Calculated properties

Experimentally, Tl6SeI4 (P4/mnc) has a = 9.18, c = 9.68 Å. Within DFT (PBEsol), thallium selenoiodide (#128) is found to have a unit cell dimension c of 9.619 Å.
In experiments on TaSi2 (P6422), a = 4.78, c = 6.564 Å (hexagonal). C40 tantalum disilicide (#181) was studied in DFT (PBEsol), where its unit cell dimension c equals 6.560 Å.
In the lab, SrO2 (I4/mmm) shows c = 6.59 Å (CaC2 type). Within DFT (r2SCAN), strontium peroxide (#139) is found to have a unit cell dimension c of 6.661 Å.
Measurements on TlSe (I4/mcm) find a = 8.02, c = 7 Å (TlSe type, normal conditions). tetragonal thallium monoselenide was studied in DFT (PBE), where its unit cell dimension c equals 7.151 Å.
In the lab, Ag3CuS2 (I41/amd) shows a = 8.671, c = 11.757 Å (diffraction). jalpaite (Ag3CuS2) was studied in DFT (r2SCAN), where its unit cell dimension c equals 11.994 Å.
When YB2 (P6/mmm) is measured, a = 3.304, c = 3.846 Å (AlB2 type). Within DFT (PBEsol), AlB2-type yttrium diboride is found to have a unit cell dimension c of 3.826 Å.
As measured, ZrAl2 (P63/mmc) has a = 5.282, c = 8.748 Å (Zn2Mg type). Within DFT (PBEsol), C14 ZrAl2 (P63/mmc) is found to have a unit cell dimension c of 8.699 Å.
Within DFT (PBE), strontium lithium nitridoaluminate (#2) is found to have a unit cell dimension c of 9.988 Å and a unit-cell parameter α of 83.64 degrees.